Computed values

tetragonal hafnium zirconate (space group P4̄m2) / HSE06 hybrid DFT / calculated VBM–CBM gap 5.90 eV
ruthenium metal / GFN1-xTB (tight binding) / average volume per atom 14.1 Å³/atom [measured: volume 13.55 Å³/atom (diffraction)]
ferroelectric lithium metatantalate (space group R3c), +1% (0001) biaxial strain / PET-MAD-S 1.6 (machine-learned potential) / strain energy Es 1.479 meV per atom / average in-plane stress (tensile positive) 2.248 GPa
orthorhombic SnNi₂Au (space group Amm2) / DFT (PBE) / average DOS within approximately ±0.2 eV of the Fermi level 0.698 states/eV per atom
sinoite (disilicon dinitride oxide), +1.5% (010) biaxial strain / DFT (PBE) / longest O–neighbour distance in the first coordination sphere 1.648 Å / strain perpendicular to the (010) plane -0.743 %
hexagonal GaInNi₄ (space group P6̄m2) / DFT (PBE) (remark: doubtful) / average DOS within approximately ±0.2 eV of the Fermi level 0.517 states/eV per atom
hexagonal Cr₅TaN₆ (space group P6̄m2), -3% (0001) biaxial strain / DFT (PBE) / calculated VBM–CBM gap 0.00 eV
tetragonal Na₃K₂F₅ (space group I4/mmm) / PET-MAD-S 1.6 (machine-learned potential) / average volume per atom 15.2 Å³/atom
tetragonal SnZrPb₂O₆ (space group I4mm), constrained to the Pb₂ZrTiO₆ lattice / DFT (PBEsol) / calculated direct band gap 2.759 eV
corundum vanadium trioxide, -3% (101̄0) biaxial strain / r2SCAN meta-GGA (remark: doubtful: the cells may be in different spin or electronic states, so their differences needn't come from the stated change) / total magnetic moment per atom 0.79 μ_B/atom
Tl3Al3P3SbAs2 (space group P31m) / B3LYP / calculated VBM–CBM gap 1.03 eV
YOCl, sheet, on the lattice of BiOCl / HSE06@PBE / CBM depth below vacuum 1.95 eV
orthorhombic CoFeB (space group Ima2), -0.75% (001) biaxial strain / DFT (PBEsol) / total magnetic moment per atom 0.96 μ_B/atom
rhombohedral AlYN₂ (space group R3m) / DFT (PBE) (remark: without LO-TO splitting) / highest-frequency Γ mode without LO–TO splitting 691 cm-1
LiAgNb2O6 (space group R3), +3.6% biaxial strain in the (0001) plane, other dimensions held / PET-OMAD-S (machine-learned potential) / strain energy Es 29.87 meV per atom / average in-plane stress (tensile positive) 10.15 GPa
LiTiV2O6 (space group Cm), -2.4% biaxial strain in the (100) plane, other dimensions held / PBE+U / total magnetic moment per atom 0.30 μ_B/atom
cubic OsMg₂H₆ (space group Fm3̄m) / SevenNet-0 (machine-learned potential) / minimum optical phonon frequency ω_min at the Γ point (imaginary modes negative) 128.9 cm-1
hexagonal Zn₃Pt₂ (space group P6₃/mmc), constrained to the Pt₂Sn₃ lattice / PET-OMat-S (machine-learned potential) / C44 9.50 GPa / isotropic Poisson ratio (VRH) 0.229 / polycrystalline longitudinal elastic wave velocity vl 2.249 km/s / transverse acoustic velocity vT in polycrystalline form 1.333 km/s / θD from the mean sound velocity 156.0 K
CaCuF4 (space group I4/mcm) / DFT (PBE) / largest local spin magnetic moment μ_spin 0.788 μ_B
tetragonal GeSi₃ (space group P4̄m2) / PET-MAD-S 1.6 (machine-learned potential) / C44 64.20 GPa
CsCl-type ZrRu / WC / average volume per atom 17.0 Å³/atom [measured: volume 17.16 Å³/atom (diffraction)]
orthorhombic Zn₂CdTe₃ (space group C222₁), +0.75% (100) biaxial strain / r2SCAN meta-GGA / average volume per atom 30.8 Å³/atom
InAlO3 (space group Imma), +1% biaxial strain in the (010) plane / PBE+D3(BJ) / calculated direct band gap 1.648 eV
wurtzite cadmium(II) selenide / DFT (PBEsol) / average volume per atom 28.1 Å³/atom [measured: volume 28.05 Å³/atom (diffraction)]
tetragonal InNaClI (space group P4/mmm) / DFT (PBEsol) / electron effective mass 0.18 m_e
orthorhombic GaInPAs (space group Pmm2) / DFT (PBE) / lattice parameter a 4.111 Å / lattice constant b 4.138 Å / unit cell dimension c 5.880 Å / density 4.821 g cm⁻³ / mean nearest-neighbor separation 2.486 Å / distance from phosphorus to the closest atom in its first coordination shell 2.437 Å
Fe3NiB4 (space group Pm), +2.4% biaxial strain in the (010) plane, other dimensions held / optB88-vdW / average DOS within approximately ±0.2 eV of the Fermi level 0.619 states/eV per atom / spin polarization near the Fermi level -54.42 % / largest local spin magnetic moment μ_spin 1.098 μ_B
orthorhombic GeHfO₄ (space group Cmmm) / DFT (PBEsol) / average volume per atom 10.9 Å³/atom [measured: GeHfO4 (I41/a): volume 10.34 Å³/atom (diffraction)]
rhombohedral HfSn₂SiO₈ (space group R3m) / PET-MAD-S 1.6 (machine-learned potential) / average volume per atom 25.4 Å³/atom
2H-AlAuO₂ (space group P6₃/mmc), +1% (0001) biaxial strain / DFT (PBEsol) / strain energy Es 2.249 meV per atom / average in-plane stress (tensile positive) 3.557 GPa
rhombohedral HfMg (space group R3̄m) / r2SCAN+SOC / average DOS within approximately ±0.2 eV of the Fermi level 0.580 states/eV per atom / mean Fermi velocity ⟨vF⟩ 3.840 10⁵ m/s
cubic indium metal (space group Pm3̄m) / PET-OMAD-S (machine-learned potential) / C11 90.44 GPa / C12 18.60 GPa / C44 -10.14 GPa